ordered Sn0.5Ge0.5F4 (space group C2/m) | LDA | calculated lowest direct bandgap: 3.763 eV
Ga2B3N3As2 (space group Cm) | PBE0@PBE | calculated lowest direct bandgap: 2.408 eV
SrPbTi2O6 (space group Pmm2), +3% shear strain between [001] and [100] | HSEsol | calculated lowest direct bandgap: 3.552 eV
BeHgZn2Te4 (beryllium mercury zinc telluride) (space group C2), under biaxial strain of +2.4% in the (001) plane, other dimensions fixed | HSE06@PBE | calculated lowest direct bandgap: 1.538 eV
marcasite ruthenium diphosphide | r²SCAN | calculated lowest direct bandgap: 1.160 eV
Cu2ScAlO4 (space group C2/m), on the lattice of Cu2InAlO4 | PBEsol+U | calculated lowest direct bandgap: 2.535 eV
cadmium(II) chloride (CdCl2) (space group R-3m), under biaxial strain of +2% in the (0001) plane | HSE06@PBE | calculated lowest direct bandgap: 4.714 eV; vs lab value: unstrained CdCl2 (R-3m): band gap 6.4 eV (single crystal, near-normal-incidence reflectance)
Zr3Si3N8 (space group P-6) | PBE | calculated lowest direct bandgap: 2.131 eV